Simulation summary

formula & space group & system & experiment & functional & remark & result \\
\hline
GePbCSn & #160 & - & - & SevenNet-0 (machine-learned potential) & doubtful: it includes the strain energy of another functional's geometry & ΔHf 0.84 eV atom⁻¹ \\
antiperovskite SnCo3C & #221 & spin-polarized, FM & - & LDA & - & magnetization M 0.14 μB/atom \\
FeMnTa2 & #123 & - & - & LDA & - & density of electronic states g(E) within roughly 0.2 eV on either side of the Fermi level 0.715 states/eV per atom; degree of spin polarisation around EF 52.71 %; maximum local spin moment 0.826 μB \\
TiGeSi & #22 & - & - & PBEsol & - & cell volume per atom 14.7 Å³ per atom \\
hcp Mg & P63/mmc & -3.6% biaxial strain in the (11-20) plane & - & PBE & - & lowest optical-branch frequency at the BZ center (negative for an imaginary mode) 117.2 cm-1 \\
Al2GaScN4 & #99 & - & - & PBE & doubtful & electron effective mass 0.24 m0 \\
TaAlO4 & #36 & P = 5 GPa & - & PBEsol & doubtful & hole eff. mass (directional harmonic avg.) 1.167 m0 \\
Cu6SbAsS8 & #6 & +2.4% isotropic strain within the (100) plane & - & PBE & - & first-shell Cu bond distance (max.) 2.372 Å; εzz (z normal to the (100) plane) -1.375 % \\
Sb2O3 & #227 & - & volume = 17.17 Å³/atom (diffraction) & MACE-MPA-0+D3(BJ) (machine-learned potential) & - & cell volume per atom 17.6 Å³ per atom \\
ZnCd2S2Se & #44 & - & - & LDA & - & calculated electronic band gap 0.62 eV \\
KHF2 & I4/mcm & - & refractive index = 1.352 (at 589 nm, middle principal value) & LDA & - & lowest optical-branch frequency at the BZ center (negative for an imaginary mode) 102.3 cm-1; mean high-frequency relative permittivity 2.027; n_avg (long-wavelength limit, mean over directions) 1.424; Δn (ne − no) -0.021 \\
rutile SnO2 & #136 & -1.2% isotropic strain within the (110) plane & - & PBEsol & - & εzz (z normal to the (110) plane) 0.469 % \\